Calculated properties

beryllium indium fluoride BeInF3 (Pca2_1, no. 29) by r2SCAN+rVV10 -> calculated minimum vertical gap between the valence and conduction bands 1.52 eV
barium niobium oxide Ba5Nb2O10 (C222_1, no. 20) by HSE06 hybrid DFT -> calculated minimum vertical gap between the valence and conduction bands 4.34 eV
MgGaIO6 (P312, no. 149) by r2SCAN+rVV10 -> calculated minimum vertical gap between the valence and conduction bands 3.17 eV
calcium magnesium silicide CaMgSi (Pnma, no. 62) by r2SCAN meta-GGA -> calculated minimum vertical gap between the valence and conduction bands 0.18 eV [experimental value: band gap = 0.26 eV (photoemission)]
TlBi(PO4)2 (C2/m, no. 12) by HSE06 hybrid DFT -> calculated minimum vertical gap between the valence and conduction bands 4.11 eV
chalcopyrite-type NaPN2 by r2SCAN meta-GGA -> calculated minimum vertical gap between the valence and conduction bands 5.45 eV
Mg3NF3 (Pm-3m, no. 221) by HSE06 hybrid DFT -> calculated minimum vertical gap between the valence and conduction bands 5.41 eV
CsCl-type CsBr by vdW-DF3-opt2 -> calculated minimum vertical gap between the valence and conduction bands 4.44 eV [experimental value: band gap = 7.3 eV (CsCl type, mostly low-temperature values)]